r2SCAN gives orthorhombic lanthanum scandate [#62] (+2.4% [010] uniaxial strain) an ε<sub>s</sub> of 31.7. Experiment gives unstrained LaScO3 (Pnma) a static permittivity of 30 (298 K).

PBEsol predicts that Hg2SiSe4 [I-4] (remark: doubtful) has an ε<sub>s</sub> of 17.2.

PBEsol gives Na<sub>2</sub>Li<sub>2</sub>CaP<sub>2</sub> [#166] (uniaxial strain ∥ [1-100]: -2.4%, transverse dimensions constant) (remark: doubtful) an ε<sub>s</sub> of 15.3.

r2SCAN predicts that Hf<sub>3</sub>SnO<sub>8</sub> [#121] has an ε<sub>s</sub> of 93.3. As measured, Hf3SnO8 (alloy, Pbcn) has a static permittivity of 13 (dielectric measurement).